{"formula": "PbSiGe₂", "sg": "Ima2", "case": "chemically ordered, C2", "xc": "r2SCAN meta-GGA", "remark": "doubtful: it includes the strain energy of another functional's geometry", "E_form [eV atom⁻¹]": 0.2}
{"formula": "TaNbC", "sg": "P3m1", "xc": "DFT (PBEsol)", "E_form [eV atom⁻¹]": -0.6}
{"formula": "LaAu₃SiAl", "sg": "P2/m", "xc": "PET-OMat-S (machine-learned potential)", "E_form [eV atom⁻¹]": -0.6}
{"formula": "Nb₄VC₂N₃", "sg": "P6̄m2", "xc": "PET-MAD-S 1.6 (machine-learned potential)", "E_form [eV atom⁻¹]": -1.0}
{"formula": "SrCa₃V₂O₉", "sg": "P3̄m1", "xc": "PBE+U", "E_form [eV atom⁻¹]": -2.9}
{"formula": "Ag₂CoSb", "sg": "Fm3̄m", "xc": "r2SCAN+rVV10", "remark": "not the ground state; doubtful: it includes the strain energy of another functional's geometry", "E_form [eV atom⁻¹]": 0.4}
{"formula": "CdPbSeTe", "sg": "P3m1", "xc": "PET-OMat-S (machine-learned potential)", "E_form [eV atom⁻¹]": -0.4}
{"formula": "LaAlO3", "sg": "P3m1", "experiment": "LaAlO3 (perovskite, R-3c): formation enthalpy -1801.6 kJ/mol, or -3.7345 eV/atom (298 K)", "xc": "DFT (PBE)", "E_form [eV atom⁻¹]": -2.7}
{"formula": "Pt₄Zn₃Ge₃", "sg": "P2/m", "xc": "DFT (PBE)", "E_form [eV atom⁻¹]": -0.4}
{"formula": "TmFe2In", "sg": "Fm-3m", "xc": "r2SCAN+rVV10", "remark": "doubtful", "E_form [eV atom⁻¹]": 0.2}
{"formula": "Mo₃ReS₈", "sg": "Imm2", "xc": "DFT-LDA", "remark": "doubtful: it includes the strain energy of another functional's geometry", "E_form [eV atom⁻¹]": -0.9}
{"formula": "ScCuCr₃O₈", "sg": "P6₃mc", "xc": "PBE+U", "E_form [eV atom⁻¹]": -2.3}
{"formula": "Hf3TiO8", "sg": "I-42m", "xc": "DFT (PBEsol)", "E_form [eV atom⁻¹]": -3.5}
{"formula": "Ag₂GeTe₃", "sg": "Cc", "xc": "DFT-LDA", "remark": "doubtful: it includes the strain energy of another functional's geometry", "E_form [eV atom⁻¹]": 0.0}
{"formula": "TiPSe₃", "sg": "R3̄", "xc": "r2SCAN meta-GGA", "remark": "doubtful: it includes the strain energy of another functional's geometry", "E_form [eV atom⁻¹]": -0.6}
{"formula": "PbMgSSe", "sg": "P4/mmm", "xc": "r2SCAN meta-GGA", "E_form [eV atom⁻¹]": -0.9}
{"formula": "Pb₃HfZr₂O₉", "sg": "Cmmm", "xc": "MACE-MPA-0 (machine-learned potential)", "E_form [eV atom⁻¹]": -2.6}
{"formula": "ZrNbTi₂Si₄", "sg": "Pmm2", "xc": "revTPSS", "remark": "doubtful: it includes the strain energy of another functional's geometry", "E_form [eV atom⁻¹]": -0.6}
{"formula": "CuSe", "sg": "Fm3̄m", "experiment": "CuSe (P63/mmc): formation enthalpy -39.6 kJ/mol (at 298 K, by calorimetry)", "xc": "SCAN", "remark": "doubtful: it includes the strain energy of another functional's geometry", "E_form [eV atom⁻¹]": -0.1}
{"formula": "Au₃Cu₃Sn₂", "sg": "Pmm2", "xc": "DFT (PBE)", "remark": "doubtful: it includes the strain energy of another functional's geometry", "E_form [eV atom⁻¹]": 0.0}
{"formula": "WSnS₄", "sg": "P6̄m2", "xc": "MS2", "remark": "doubtful: it includes the strain energy of another functional's geometry", "E_form [eV atom⁻¹]": -0.4}
{"formula": "ZnGeSi₂P₄", "sg": "I4̄", "xc": "RPBE", "remark": "doubtful: it includes the strain energy of another functional's geometry", "E_form [eV atom⁻¹]": 0.0}
{"formula": "BaCoPdAs₂", "sg": "I4̄m2", "xc": "MACE-MPA-0 (machine-learned potential)", "remark": "not the ground state", "E_form [eV atom⁻¹]": -0.6}
{"formula": "ordered Hf₀.₅Zr₀.₅N", "sg": "P4/mmm", "xc": "optB88-vdW", "E_form [eV atom⁻¹]": -2.2}